We ran PET-OMat-S (machine-learned potential) on TiTa₂W₂Cr (space group C2/m) and found that its ΔEf is -0.02 eV per atom.
We ran PBEsol on LiCr₃O₈ (space group Pnnm) (remark: not the ground state) and found that its ΔEf is -1.91 eV per atom.
When NbW (space group Pm3̄m) is calculated with PBEsol, the ΔEf is -0.05 eV per atom.
When Cd7SeTe6 (space group R-3m) is calculated with PET-OMAD-S (machine-learned potential), the ΔEf is -0.29 eV per atom.
We ran PBE on TiVC2 (space group Imma) and found that its ΔEf is -0.67 eV per atom.
When WVO₄ (space group P2₁/c) is calculated with LAK (remark: doubtful: it includes the strain energy of another functional's geometry), the ΔEf is -2.53 eV per atom.
When Nb₅Si₃ (pentaniobium trisilicide) (space group I4/mcm) is calculated with PBE, the ΔEf is -0.69 eV per atom. In the lab, it shows a formation enthalpy of -516 kJ/mol (give or take 0.025, at 298 K).
When AgCuAl₂ (space group P6̄m2) is calculated with LDA, the ΔEf is -0.11 eV per atom.